First-principles data

LaBiAl2O6 (R32)
functional: HSE06@PBE
calculated lowest direct bandgap: 3.946 eV

Ti2SiGeO8 (Imm2), -2% biaxial strain in the (001) plane
functional: GGA-PBEsol
strain energy per atom: 9.430 meV per atom
average in-plane stress (tensile positive): -8.224 GPa

VPt2Si3 (#26)
functional: optB88-vdW
electronic density of states near the Fermi level (within about 0.4 eV): 0.329 states/eV per atom

GeSnO2 (#99)
functional: HSE06@PBE
calculated lowest direct bandgap: 2.466 eV

MgCr4S6 (#148)
functional: GGA-PBEsol
V/N: 15.0 Å³ per atom

TiO2(B) (C2/m)
functional: GGA-PBE
directional harmonic mean hole mass ⟨1/mh*⟩⁻¹: 3.708 m₀
expt.: TiO2 (anatase, I41/amd): hole mass = 0.8 m_e

W4Mo (#166), (0001) biaxial strain, ε = +1%
functional: GGA-PBEsol
electronic density of states near the Fermi level (within about 0.2 eV): 0.461 states/eV per atom
strain energy per atom: 5.103 meV per atom
average in-plane stress (tensile positive): 5.187 GPa

CoNi2Al3 (#11)
functional: revPBE
electronic density of states near the Fermi level (within about 0.4 eV): 0.542 states/eV per atom

Ge3As4 (#173)
functional: GGA-PBEsol
electronic density of states near the Fermi level (within about 0.4 eV): 0.153 states/eV per atom
structural energy difference relative to the P63/m form: -27.93 meV per atom

Tb2CoGe2 (C2/m)
functional: GGA-PBE
ΔEf: -0.74 eV per atom

Sc2In2GaN5 (Cm)
functional: HSEsol
calculated energy band gap: 2.79 eV

Cu2Cd5 (#194), under uniaxial strain of -0.75% in the [0001] direction
functional: PBE+D3(BJ)
V/N: 17.9 Å³ per atom

alpha-Sn (Fd-3m)
functional: r2SCAN+rVV10
V/N: 34.9 Å³ per atom
expt.: volume = 34.19 Å³/atom (diffraction)

trigonal Se (#154)
functional: HSE06@PBE
calculated energy band gap: 1.68 eV
expt.: band gap = 1.74 eV (hexagonal, 300 K, direct)

NbIr3 (#221)
functional: GGA-PBE
V/N: 15.1 Å³ per atom
expt.: volume = 14.72 Å³/atom (diffraction)

LiBiCl4, freestanding sheet, both in-plane lattice constants changed by +0.75%
functional: GGA-PBE
ionization potential (IP): 7.56 eV

BaSrNI (#160)
functional: GGA-PBE
CBM effective mass: 0.54 m₀

Pb2ZrSnO6 (#225)
functional: GGA-PBE
remark: doubtful
directional harmonic mean hole mass ⟨1/mh*⟩⁻¹: 1.614 m₀

Y2PbSnO6 (R32)
functional: r²SCAN
CBM effective mass: 2.90 m₀

In3Al3N4P2 (#156), at 9 gigapascals
functional: MS2
electronic density of states near the Fermi level (within about 0.4 eV): 0.075 states/eV per atom

full-Heusler MnCo2Ge
functional: GGA-PBE
net magnetic moment μ: 1.25 μB per atom
expt.: saturation moment per atom = 1.27 μB (low temperature compared to Tc, SQUID magnetometry)

L12 AuCu3 (#221)
functional: GGA-PBE
theoretical density: 11.90 g/cc
mean distance to the closest neighbouring atom: 2.674 Å
lattice parameter along the a axis: 3.782 Å
avg. NN distance at the Au site (12 neighbors): 2.674 Å
expt.: a = 3.748 Å (Cu3Au I, 291 K, X-ray diffraction)

WMoS4, freestanding sheet, both in-plane lattice constants changed by -2%
functional: GGA-PBE
mean distance to the closest neighbouring atom: 2.402 Å
thickness t measured between outermost atomic centres: 3.178 Å
minimum distance from Mo to its nearest neighbors: 2.401 Å
longest Mo bond length in the first coordination shell: 2.406 Å

Fe3Co2Pd (#164)
functional: EAM (force field)
C44: 54.13 GPa